Compound	Space group	Case	Method	Remark	Result	measured
Sr2AgZn	Pm	-	DFT-r2SCAN	-	volume per atom 31.6 Å^3/atom	-
NaLa2TaO6	R3	neutral lanthanum vacancy (site 1 of 2), 30-atom host supercell	r2SCAN+SOC	-	total magnetization of the cell 2.99 μ_B; maximum absolute m_orb over all atomic sites 0.002 μ_B	-
4Hc-TaSe2	P63mc	Ti substituting for Ta (site 1 of 2), 1 in 16	HSE06+D3(BJ)	doubtful: it includes the strain energy of another functional's geometry	energy of substitution -0.85 eV	-
Ti4Pd	I4/mmm	tantalum-for-titanium substitution (next to 1 Pd and 13 Ti), 1 in every 20 substituted	DFT-r2SCAN	-	lattice parameter a 3.124 Å; cell parameter along the c axis 16.87 Å; average of the 14 shortest interatomic distances from the doping site 3.010 Å; volume change per atom -0.054 %	-
Zn2HgIn3P3S3	Cm	-	DFT-r2SCAN	-	directionally averaged hole effective mass (harmonic mean) 0.233 mₑ; energy of mixing ΔE_mix (reference states: HgInPS and ZnInPS, both in space group R3m) -6.213 meV per atom	-
Sr2YSbO6	R-3	-	DFT-HSE06	-	ΔHf -2.75 eV/atom	-
(100)-oriented wurtzite-derived Mg2SbN3 surface	-	10.3 Å thick film	DFT-HSE06	-	surface energy 1.34 J m-2	-
LaCrAs2	R-3m	(11-20) surface, 6.0 Å film	DFT-r2SCAN	-	magnetization M 0.78 μ_B/atom	-
ε-Cu3Sn	Pmmn	-	DFT-PBEsol	-	calculated E_gap 0.00 eV	Cu3Sn (Cmcm): band gap 0 eV (metallic, no gap)
BaLa4	I4/mmm	neutral lanthanum vacancy (next to 4 Ba and 8 La), supercell size: 25 atoms, chemical potential limit: La-rich	DFT-r2SCAN	-	defect formation energy 1.32 eV	-
Pb4GeTe5	I4	-	HISS	-	electron effective mass m* 0.24 mₑ	-
TiHg2Cd	P4/mmm	neutral cadmium vacancy, 32-site supercell, all Δμ = 0 relative to the elemental phases	SOGGA	doubtful: it includes the strain energy of another functional's geometry	defect formation energy 1.38 eV	-
YInAl2N4	I-4	neutral yttrium vacancy, 40-atom host supercell	TM	-	total magnetization of the cell 2.996 μ_B; largest on-site spin moment 0.417 μ_B	-
hexagonal YSi2	-	lithium-for-silicon substitution, dopant: Li, 2.78%	DFT-r2SCAN	-	lattice parameter a 4.085 Å; cell parameter along the c axis 3.969 Å; volume change per atom -0.048 %	-
Mg3IrGa3Ge2	P31m	tin-for-germanium substitution, 1 in every 6 substituted	DFT-r2SCAN	-	near-Fermi-level density of states (DOS, window half-width ≈ 0.4 eV) 0.319 states/eV per atom	-
InSnTe	R-3m	sheet, 2 layers	rev-vdW-DF2	-	conduction band minimum below the vacuum level 4.92 eV	-
(001)-oriented anti-PbCl2-type Rb2Te surface	-	10.9 Å thick film	HSE12s+SOC	doubtful: it includes the strain energy of another functional's geometry	surface energy 0.18 J m-2	-
La3InO3	C2/m	neutral La vacancy (site 1 of 3), 28-atom cell	DFT-PBEsol	doubtful: it relaxed to a cell whose proportions differ from the given one's by over 8%	near-Fermi-level density of states (DOS, window half-width ≈ 0.4 eV) 0.407 states/eV per atom	-
TaRhNiZn	I-4m2	-	DFT-r2SCAN	-	volume per atom 13.7 Å^3/atom	-
(001)-oriented Ti2MoGe6 surface	C222	13.4 Å thick film	DFT-HSE06	doubtful: it includes the strain energy of another functional's geometry	surface energy 1.73 J m-2	-
(010)-oriented Mg2HgS3 surface	Fdd2	18.2 Å thick film	HSE12	-	E_vac − E_VBM 7.08 eV	-
Sc2IrAl	Fm-3m	neutral scandium vacancy, 32-atom host supercell	r2SCAN+SOC	-	near-Fermi-level density of states (DOS, window half-width ≈ 0.4 eV) 0.491 states/eV per atom	-
Mn2Rh3Sb	P-3m1	-	DFT-HSE06	-	magnetization M 1.68 μ_B/atom	-
ordered PtSSe0.6Te0.4	P3m1	neutral hydrogen interstitial, 45-atom host supercell	DFT-r2SCAN	-	near-Fermi-level density of states (DOS, window half-width ≈ 0.4 eV) 0.202 states/eV per atom	-